First-principles data

anticotunnite Li2S | PBEsol | density 1.813 g/cm³ | mean distance to the nearest neighbour 2.411 Å | lattice constant a 6.228 Å | lattice constant b 3.764 Å | shortest distance from Li to another atom 2.381 Å [observed: Li2S (Fm-3m): density 1.64 g/cm³]
TaSn2Pt2Se10 (P-3m1, No. 164), +0.8% strain applied along the [1-100] axis | HSE06+D3(BJ) | calculated band gap 0.00 eV
CsKMnCl4Br2 (I-4m2, No. 119) | r2SCAN | net magnetic moment 0.33 μB per atom
TiPdSi (P4/nmm) | PBEsol | density of states within about 0.2 eV of the Fermi level 0.807 states/eV per atom
C8H8Br4 (P21/c, No. 14), external pressure of 2 GPa | r2SCAN+D3(BJ) | volume 11.7 Å³ per atom [observed: C8H8Br4 (P21/c) at ambient pressure: volume 13.40 Å³/atom (173 K, diffraction)]
Pb3CdSe4 (R-3m, No. 166) | PBEsol | volume 26.7 Å³ per atom
LiSb3O4Br2 (Amm2, No. 38), -2% (100) biaxial strain | PBEsol | mean electron effective mass 0.56 electron masses
IrPtRh4Ni2Al8 (Imm2) | BLYP | density of states within about 0.4 eV of the Fermi level 0.454 states/eV per atom